Computed values

At the LDA level, the ordered Rb₀.₅K₀.₅C (010) surface [Pnma] (8.6 Å film) (remark: doubtful: it includes the strain energy of another functional's geometry) shows a surface energy per unit area of 0.33 J/m^2.
At the r2SCAN+D3(BJ)-ATM level, the Sn₃HgSbAs (010) surface [P2₁/m] (8.2 Å film) shows a surface energy per unit area of 0.47 J/m^2.
At the r²SCAN level, PtCuAl6 [Pmmm] shows a cell length c of 7.671 Å.
According to SevenNet-0 (machine-learned potential), neutral antisite hafnium on the tin sublattice (Hf(Sn)) (site 1 of 2) in Sn₂HfGeO₈ [Cm] (36-atom cell, from the pure elements) has an E_f of -5.59 eV.
At the HSE06 level, the TaAsO₅ (100) surface [P4/n] (16.6 Å film) shows a surface energy per unit area of 1.22 J/m^2.
According to v2-sregTM, the neutral iron self-interstitial (Feᵢ) in FeLaSi₃ [I4mm] (25-atom cell) (remark: doubtful: the average over energy may be far from the value at the Fermi level itself, and can even change the other way) has a DOS near EF (about ±0.4 eV) of 0.494 states/eV per atom.
Experimentally, GeS (Pnma) has an electron affinity of 4.11 eV (photoemission ionisation energy minus band gap). According to LDA, the (112̄0) face of germanium monosulfide (GeS) [R3m] (11.3 Å film) has a CBM depth below vacuum of 4.20 eV.
At the r²SCAN level, the (110) surface of Sr3Mg2Au3Sn [Amm2] (8.2 Å film) shows a surface energy per unit area of 0.80 J/m^2.
According to HSE06, BaMg2O3 [Immm] has a length of lattice vector a of 3.577 Å, a lattice constant b of 4.173 Å, a cell length c of 10.59 Å, a calculated density of 4.917 g/cm³, an average nearest-neighbor distance of 2.151 Å and a shortest interatomic distance of 2.022 Å.
According to HSE06, a nickel-for-aluminum substitution (Ni(Al)) (11-fold site) in δ-Al₃Pd₂ [P3̄m1] (1 in 27) has a DOS near EF (about ±0.4 eV) of 0.226 states/eV per atom.
According to r²SCAN, a neutral titanium vacancy (V(Ti)) (6-fold site) in Ti₅Ba₂O₉ [P4/mmm] (32-atom cell) has an average outward movement of the atoms coordinating the defect site of 0.147 Å and a maximum host-atom displacement Δr_max of 0.314 Å.
At the WC level, the (100) surface of ZnP2 [Pna21] (13.8 Å film) shows a CBM depth below vacuum of 3.52 eV.
According to r²SCAN, the (001) surface of Mg5Pt2 [C2/c] (11.2 Å film) has a vacuum work function of 3.86 eV.
At the HSE06 level, the Au₆Ca₂Sb (101̄0) surface [P3̄m1] (5.5 Å film) shows a calculated Eg of 0.00 eV.
According to LDA, neutral antisite tantalum on the molybdenum sublattice (Ta(Mo)) in MoTa₂N₃ [P6̄2m] (36-atom cell) (remark: doubtful: the cells may differ in a second way, such as a distortion that only some of them made, so their differences needn't come from the stated change) has a DOS near EF (about ±0.4 eV) of 0.318 states/eV per atom.
At the LAK level, SnGeSi₂O₈ [P1] shows a calculated Eg of 4.02 eV.
At the BLYP level, Pt₃Nb₅O [P6₃/mcm] shows a DOS near EF (about ±0.4 eV) of 0.759 states/eV per atom.
According to r²SCAN, Ga₅InPAs₅ [Cm] has an atomic volume of 23.2 Å³ per atom.
According to r²SCAN, the Zn₂SrCs₂Se₄ (010) surface [C2/m] (4.2 Å film) has a CBM depth below vacuum of 2.09 eV.
At the rVV10 level, BiSrAsS₆ [P312] (remark: doubtful: it includes the strain energy of another functional's geometry) shows an enthalpy of formation of -0.38 eV/atom.
In experiments on undoped WK3O3F3 (monoclinic, Cm), the band gap is 4.3 eV (298 K, minimum energy of interband transitions). At the HSE06 level, a chlorine-for-oxygen substitution (Cl(O)) in WK₃O₃F₃ [R3] (1 in 9) shows a calculated widest band gap in the vicinity of the Fermi level of 3.506 eV, a calculated E_LUMO − E_HOMO of 2.587 eV and a total spin magnetic moment of the cell of 1 μB.
According to rVV10, Ag substituting for Sn in 4H-SnS2 [P63mc] (1 in 8) has a ΔE_sub of 2.45 eV.
At the vdW-DF3-opt1 level, the (110) surface of AuCuSi [F-43m] (6.1 Å film) shows a surface energy per unit area of 1.10 J/m^2.
At the HSE06 level, Sn₈Co [P6̄2m] (remark: doubtful: it includes the strain energy of another functional's geometry) shows an enthalpy of formation of 0.18 eV/atom.